Computed values

Task: estimate the PET-OMAD-S (machine-learned potential) result for monoclinic BaClP (Cc) (-1% (001) biaxial strain).
Answer: V/N 29.4 Å³ per atom

Task: estimate the DFT-r2SCAN result for ZrWC2 (P-6m2).
Answer: V/N 11.8 Å³ per atom

Task: estimate the DFT-PBEsol result for MgZn3O4 (P3m1).
Answer: V/N 11.9 Å³ per atom

Task: estimate the PBE+D3(BJ) result for orthorhombic Mg7PbSe6Te2 (Amm2) (uniaxial strain ε = +1.2% along [001]).
Answer: V/N 29.7 Å³ per atom

Task: estimate the PBE+D3(BJ) result for cubic tellurium (Pm-3m) (starting from the Pm-3m structure).
Answer: V/N 31.0 Å³ per atom
Experimentally, Te (P3221) has a volume of 33.77 Å³/atom (diffraction).

Q: What does DFT-PBE give for tetragonal TiW (P4/mmm)?
A: The V/N is 16.5 Å³ per atom.

Q: What does DFT-r2SCAN give for zinc-blende beryllium telluride?
A: The V/N is 22.7 Å³ per atom.

Task: estimate the PET-MAD-S 1.6 (machine-learned potential) result for tetragonal tantalum monoarsenide (I41md).
Answer: V/N 17.3 Å³ per atom